Computed values

| Crystal | Space group | System | Theory | Remark | Result | lab value |
|---|---|---|---|---|---|---|
| rubidium copper titanium nitride RbCuTiN2 | P-4m2, no. 115 | - | SevenNet-l3i5 (machine-learned potential) | - | volume 17.6 Å³/atom | - |
| CrMoN2 | P-3m1 | - | GGA-PBE | doubtful: it includes the strain energy of another functional's geometry | formation energy -0.44 eV/atom | - |
| WZ indium phosphide | - | - | PBE+D3 | - | volume 25.8 Å³/atom | InP (F-43m): volume 25.41 Å³/atom (diffraction) |
| ordered PtSSe0.5Te0.5 | P3m1, no. 156 | - | r2SCAN+rVV10 | - | lowest optical phonon at the zone centre (negative if imaginary) -221.4 cm⁻¹ | - |
| Sn2Ge7C3 | P3m1, no. 156 | - | GGA-PBE | - | density 5.487 g/cm³; mean distance to the nearest neighbour 2.170 Å; lattice constant a 3.754 Å; lattice constant c 19.39 Å; mean distance from the C site to its 4 nearest neighbours 2.131 Å | - |
| Au5Ag2 intermetallic | R-3m, no. 166 | -1.5% biaxial strain in the (0001) plane | PET-OMAD-S (machine-learned potential) | - | energy relative to the unstrained cell 4.565 meV/atom; mean in-plane stress, positive in tension -3.086 GPa | - |
| ordered MgSe0.8Te0.2 | Imm2, no. 44 | - | PET-OMAD-S (machine-learned potential) | - | lowest optical phonon at the zone centre (negative if imaginary) 40.98 cm⁻¹ | - |
| Bi2O3 | Pn-3m | - | GGA-PBEsol | - | volume 17.2 Å³/atom | volume 16.19 Å³/atom (diffraction) |
| hafnium silicate | Cmmm, no. 65 | - | LDA | - | volume 10.0 Å³/atom | HfSiO4 (I41/amd): volume 10.73 Å³/atom (diffraction) |
| GaAlNAs | Pmc21 | - | TPSS | doubtful: it includes the strain energy of another functional's geometry | energy relative to the Pm order -14.86 meV/atom | - |
| SnGe2S3 | P3m1, no. 156 | - | GGA-PBEsol | - | elastic constant C44 42.66 GPa | - |
| FeCo2Pt3Ni2 | P4mm | - | GGA-PBEsol | - | lattice constant a 2.662 Å; lattice constant c 14.09 Å; density 14.58 g/cm³; mean distance to the nearest neighbour 2.549 Å | - |
| ordered CdS0.5Se0.5 | P3m1, no. 156 | P3m1 order with 33% unlike pairs | RPBE+D3 | - | computed band gap 0.89 eV | - |
| zeta-dimanganese nitride | - | +1.2% uniaxial strain along [001] | PET-OMat-S (machine-learned potential) | - | volume 9.8 Å³/atom | - |
| FeB-type lanthanum monosilicide | - | - | GGA-PBEsol | - | lattice constant a 8.356 Å; lattice constant b 3.961 Å; lattice constant c 5.987 Å; density 5.598 g/cm³; mean distance to the nearest neighbour 2.801 Å; shortest distance from La to its first shell of neighbours 3.111 Å | a = 8.38, b = 3.99, c = 6.02 Å (diffraction, on the paper's own axes), density 5.43 g/cm³ (X-ray) |
| arsenopyrite-type RuSbS | - | -0.75% uniaxial strain along [010] | HSE06@PBE | - | computed band gap 1.59 eV | - |